## RbCdInBr$_6$ (#149)
DD-RSH-CAM results
calculated band gap: 5.56 eV

## Be$_4$CdS$_5$ (#119)
DFT-r2SCAN results
frequency of the lowest Γ-point optical mode (negative values denote imaginary frequencies): 65.42 1/cm
lattice thermal conductivity at room temperature, averaged over x, y and z: 19.57 W/(m K)
κ$_L$ (⊥ c, 300 K): 25.34 W/(m K)
isotropic average of the lattice thermal conductivity tensor at room temperature in the absence of isotopic disorder: 20.31 W/(m K)

## Zn2SiO4-III (Pnma)
DFT-r2SCAN results
mean atomic volume: 12.4 Å³/atom
measured: Zn2SiO4 (R-3): volume 12.52 Å³/atom (diffraction)

## In$_2$Al$_3$As$_5$ (#119)
DFT-HSE06 results
calculated minimum direct band gap: 1.687 eV

## KNbSe$_3$ (#148)
DFT-PBEsol results
θ$_D$ from the mean sound velocity: 166.4 K

## ScRhZn4 (F-43m)
SevenNet-0 (machine-learned potential) results
v$_L$ (polycrystal): 3.981 km s⁻¹
v$_t$ (polycrystal): 1.356 km s⁻¹
θ$_D$ from the mean sound velocity: 184.7 K

## Ti$_3$Si$_4$C$_7$ (#160)
PET-OMat-S (machine-learned potential) results
Voigt–Reuss–Hill shear modulus: 74.77 GPa
Hill Young's modulus E$_H$: 196.8 GPa
elastic constant C$_{11}$: 339.8 GPa
elastic constant C$_{12}$: 103.3 GPa
elastic constant C$_{13}$: 84.05 GPa
elastic constant C$_{33}$: 378.6 GPa

## Ti$_6$HfNb$_2$In$_3$ (#65), -2.4% biaxial strain parallel to (001)
r2SCAN+rVV10+SOC results
mean atomic volume: 18.1 Å³/atom

## InAl$_6$N$_7$ (#160), +0.5% [0001] uniaxial strain
r2SCAN+D3(BJ) results
calculated band gap: 1.73 eV

## Pt$_4$Se$_7$S (#156)
rVV10 results
mean atomic volume: 21.5 Å³/atom

## TiMnRhGe (#216), +1.6% biaxial strain parallel to (001)
DFT-r2SCAN results
frequency of the lowest Γ-point optical mode (negative values denote imaginary frequencies): 202.6 1/cm

## MnFe$_3$Ag$_2$Al$_6$ (#107)
PBEsol+DMFT results
calculated band gap: 0.00 eV

## HfZrGe2O8 (Cm), on the lattice of HfTiGe2O8
HSE03 results
calculated minimum direct band gap: 5.759 eV

## Ca$_3$Zn (#187)
BEEF-vdW results
remark: doubtful
Fermi-surface average of v$_F$: 2.539 10⁵ m/s

## Be3Zn3SeTe5 (P3m1)
DFT-PBEsol results
formation energy per atom: -0.40 eV per atom

## CsInO2 (R-3m)
mTASK results
electron effective mass m*: 0.35 m0